First-principles data

Within HSE06 hybrid DFT, Pd4CoNiIn6 (I4/mmm) is found to have a magnetic moment of 0.15 μB/atom.
Within HSE06 hybrid DFT, Ta$_{2}$SnSi$_{3}$C$_{6}$ (P1) (at the lattice parameters of Ge$_{2}$SnSi$_{3}$C$_{6}$) is found to have a theoretical E$_{g}$ of 0.00 eV.
Ga$_{4}$AlP$_{2}$As$_{3}$ (Imm2) ((010) biaxial strain, ε = +2.4%) was studied in PET-MAD-S 1.6 (machine-learned potential), where its volume equals 22.6 A^3/atom.
Within DFT (PBEsol), Zr8NiPtGa2 (P422) (remark: without LO-TO splitting) is found to have a highest-frequency Γ mode without LO–TO splitting of 235 cm-1.
C$_{16}$H$_{12}$N$_{2}$O$_{8}$PtS$_{4}$ (P-1) (pressure: 4 GPa) was studied in TM, where its m$_{e}$* equals 1.04 m0.
TeAsBr (P3m1) was studied in PET-MAD-S 1.6+D3(BJ) (machine-learned potential), where its enthalpy of formation equals -0.35 eV atom⁻¹.
W$_{3}$Te$_{4}$ (P6$_{3}$/m) was studied in r2SCAN meta-GGA, where its volume equals 24.5 A^3/atom.
Sb2TeO6 (Cmce) was studied in r2SCAN meta-GGA (remark: doubtful: it relaxed to a cell whose proportions differ from the given one's by over 8%), where its theoretical E$_{g}$ equals 1.42 eV.
Within r²SCAN0, Sr$_{3}$Mg$_{2}$P$_{4}$ (C2/m) (remark: doubtful) is found to have a theoretical minimum direct band gap of 1.393 eV.
Within DFT (PBEsol), Ge$_{2}$N$_{2}$O (Cmc2$_{1}$) (-1% [010] uniaxial strain) is found to have a harmonic average of the effective mass of holes over crystal directions of 1.541 m0, an energy relative to the unstrained structure of 0.671 meV per atom and a σ (uniaxial, tension positive) of -1.335 GPa.
Within PET-OMat-S (machine-learned potential), ZrPt$_{2}$Ge$_{3}$ (I4/mmm) (remark: without LO-TO splitting) is found to have a highest-frequency Γ mode without LO–TO splitting of 297 cm-1.
RbAuF$_{4}$ (P4/mmm) was studied in r2SCAN meta-GGA, where its N(E) within ~0.2 eV of E$_{F}$ equals 0.155 states/eV per atom.
Within PET-OMat-S (machine-learned potential), Mg$_{2}$ScPd$_{9}$ (R-3m) (pressure: 8 GPa) is found to have a volume of 16.4 A^3/atom.
Experimentally, Ti2Cu3 (P4/nmm) has a formation enthalpy of -46.8 kJ/mol (calorimetry). Ti$_{2}$Cu$_{3}$ (P4/nmm) was studied in DFT (PBEsol), where its enthalpy of formation equals -0.13 eV atom⁻¹.
When HgWO4 (C2/c) is measured, the volume is 13.47 Å³/atom (295 K, diffraction). HgWO$_{4}$ (I4$_{1}$/a) was studied in DFT (PBEsol), where its volume equals 12.9 A^3/atom.
Ni$_{2}$CuTe$_{6}$ (C2/m) was studied in r²SCAN+D3(BJ), where its theoretical E$_{g}$ equals 0.00 eV.
CO2 (Pa-3) (+1.5% uniaxial strain along [110]) was studied in rev-vdW-DF2, where its energy relative to the unstrained structure equals -0.025 meV per atom and its σ (uniaxial, tension positive) equals 0.182 GPa.
Within HSE12, Co$_{2}$Ru$_{4}$Ni$_{6}$Cu$_{3}$ (C2/m) (-2.25% [010] uniaxial strain) is found to have a theoretical E$_{g}$ of 0.00 eV.
La$_{2}$Ni$_{4}$AlSi$_{3}$ (P-4m2) was studied in PET-OMat-S (machine-learned potential), where its Voigt–Reuss–Hill shear modulus equals 48.91 GPa, its Hill-averaged Young's modulus equals 128.8 GPa, its second-order elastic constant C$_{11}$ equals 191.2 GPa, its second-order elastic constant C$_{12}$ equals 63.26 GPa, its second-order elastic constant C$_{13}$ equals 97.86 GPa and its second-order elastic constant C$_{33}$ equals 155.9 GPa.
AgAlZrTe$_{4}$ (I-4) was studied in MACE-MPA-0 (machine-learned potential), where its enthalpy of formation equals -0.43 eV atom⁻¹.
SrLa3Te4 (Cmmm) was studied in HSE06 hybrid DFT (remark: doubtful: it includes the strain energy of another functional's geometry), where its enthalpy of formation equals -1.82 eV atom⁻¹.
Within GAM, SrGeS$_{2}$ (P4/mmm) is found to have an enthalpy of formation of -0.91 eV atom⁻¹.
PdRu$_{6}$ (R-3m) was studied in SG4, where its enthalpy of formation equals 0.12 eV atom⁻¹.
Within DFT (PBEsol), C14 ZrMn$_{2}$ (moments aligned ferromagnetically) is found to have a N(E) within ~0.4 eV of E$_{F}$ of 1.282 states/eV per atom, a DOS spin polarization near E$_{F}$ of 12.77 % and a largest on-site spin moment of 0.874 μB.
Pb5HgSe6 (C2/m) was studied in PET-OMAD-S (machine-learned potential), where its enthalpy of formation equals -0.45 eV atom⁻¹.
Within DFT (PBEsol), RuFeNi₄ (Pmmm, No. 47) is found to have a magnetic moment of 0.70 μB/atom.
Within DFT-LDA, SnPbGe$_{2}$ (Pmc2$_{1}$) is found to have a N(E) within ~0.2 eV of E$_{F}$ of 0.084 states/eV per atom.
Within TPSS, VO$_{2}$ (Pa-3) is found to have a magnetic moment of 0.33 μB/atom.
In$_{2}$BiSbO$_{8}$ (Immm) was studied in MACE-MPA-0 (machine-learned potential), where its enthalpy of formation equals -1.48 eV atom⁻¹.
Within PET-OMAD-S (machine-learned potential), BeHg$_{4}$S$_{5}$ (P3m1) is found to have a min. optical phonon freq. at Γ (imag. as negative) of 13.24 cm-1.
Mn4GaAlN2 (P-6m2) was studied in r2SCAN meta-GGA (remark: doubtful), where its enthalpy of formation equals -0.37 eV atom⁻¹.
K$_{3}$GaF$_{6}$ (I4/m) was studied in r²SCAN0, where its theoretical E$_{g}$ equals 9.53 eV.